Computed values

formula & space group & case & theory & remark & result & experiment \\
\hline
α-magnesium chloride & R-3m, no. 166 & under biaxial strain of +2.4% in the (0001) plane & LDA (VWN) & - & calculated minimum vertical band gap 4.862 eV & unstrained MgCl2 (R-3m): band gap = 9.2 eV \\
wurtzite cadmium sulfide & P63mc, no. 186 & - & DFT (PBE) & doubtful & one-third of the trace of the high-frequency dielectric tensor 6.124; polarization-averaged long-wavelength refractive index 2.475 & electronic permittivity = 5.3 (hexagonal, 298 K), refractive index = 2.506 (greenockite, at 589 nm) \\
SiSn & P63/mmc, no. 194 & - & optB86b-vdW & - & cell volume per atom 22.6 Å^3/atom & - \\
MgCd2Zn2Te5 & Imm2, no. 44 & under biaxial strain of +1% in the (001) plane & DFT (PBEsol) & - & lattice parameter a 4.492 angstrom; b-axis length 4.498 angstrom; unit-cell parameter c 31.36 angstrom; ρ 5.336 g/cm^3; avg. NN distance rNN 2.713 angstrom; shortest center-to-vertex distance in the Mg coordination polyhedron 2.774 angstrom & - \\
molybdenum disulfide (MoS2) & - & ultrathin sheet, in the unit cell of MoSe2 & PBE0@PBE & - & E_vac − E_CBM 4.17 eV & - \\
ferroelectric LiTaO3 & R3c & +2.4% biaxial strain in the (0001) plane & DFT (PBE) & - & strain component in the direction normal to (0001) -1.310 % & - \\
Zr2TaNb2N5 & R3m, no. 160 & under biaxial strain of -0.75% in the (0001) plane & DFT (PBEsol) & - & density of states within about 0.2 eV of the Fermi energy 0.409 states/eV per atom; E_strain 1.836 meV atom⁻¹; mean in-plane normal stress in the tension-positive convention -3.168 GPa & - \\
perovskite europium titanate & Pm-3m, no. 221 & at 12 GPa & DFT (PBEsol) & - & cell volume per atom 11.0 Å^3/atom & EuTiO3 (Pm-3m) at ambient pressure: volume = 11.91 Å³/atom (diffraction) \\
Zr2S3Se & P3m1 & - & GLLB-SC & - & conduction-band effective mass 0.62 m_e & - \\
Zr3MnNi2Ge6 & Immm, no. 71 & - & DFT (PBE) & - & cell volume per atom 15.8 Å^3/atom & - \\
YScAlN3 & Imm2, no. 44 & at 12 GPa & DFT (PBE) & - & cell volume per atom 11.1 Å^3/atom & - \\
Cs4BiTaCl12 & R-3m & +0.5% biaxial strain in the (0001) plane & WC & doubtful & conduction-band effective mass 4.32 m_e & - \\
copper(I) iodide (CuI) & P4/nmm, no. 129 & +2% axial strain in the [110] direction & DFT-LDA & - & E_strain 0.285 meV atom⁻¹; axial stress under uniaxial loading (tensile positive) 0.213 GPa & - \\
La2RuAlO6 & I4/m, no. 87 & under biaxial strain of -0.5% in the (001) plane & DFT (PBEsol) & - & cell volume per atom 11.4 Å^3/atom & - \\
magnesium metasilicate (MgSiO3) & Cm, no. 8 & at 10 GPa & DFT (PBEsol) & - & cell volume per atom 9.2 Å^3/atom & MgSiO3 (Pbca) at ambient pressure: volume = 10.41 Å³/atom (diffraction) \\
MgSi3 & P-6m2 & - & DFT (PBEsol) & doubtful: it includes the strain energy of another functional's geometry & formation energy from the elements 0.30 eV/atom & - \\
10H-zinc sulfide & P63mc, no. 186 & under biaxial strain of -1.6% in the (0001) plane & DFT-LDA & - & harmonic average of the effective mass of holes over crystal directions 0.418 m_e & unstrained ZnS (phase not stated): hole mass = 0.58 m_e (300 K, zincblende and wurtzite not distinguished) \\
WSeTe & - & sheet, +1% biaxial strain in its plane & PET-OMat-S (machine-learned potential) & without LO-TO splitting & ω_max(Γ) 272 cm^-1 & - \\
Pb5Se2Te3 & C2/m, no. 12 & - & DFT (PBEsol) & - & lattice parameter a 14.09 angstrom; b-axis length 6.327 angstrom; unit-cell parameter c 9.965 angstrom; ρ 8.328 g/cm^3; avg. NN distance rNN 3.086 angstrom; conventional unit cell angle β 134.9 deg & - \\
TiGeSi & Fdd2, no. 43 & under biaxial strain of +1.6% in the (001) plane & DFT (PBE) & - & cell volume per atom 15.7 Å^3/atom & - \\
Ge3Hf3N8 & P-6, no. 174 & under biaxial strain of -1% in the (0001) plane & r2SCAN meta-GGA & - & calculated bandgap energy 2.03 eV & - \\
YbC6 & P63/mmc, no. 194 & - & DFT (PBEsol) & - & cell volume per atom 10.1 Å^3/atom & - \\
ZnHgBr4 & - & sheet, +2.4% biaxial strain in its plane & DFT (PBEsol) & - & E_vac − E_CBM 4.76 eV & - \\
LaYAl2O6 & P4/mmm, no. 123 & - & LAK & doubtful: it includes the strain energy of another functional's geometry & formation energy from the elements -3.60 eV/atom & - \\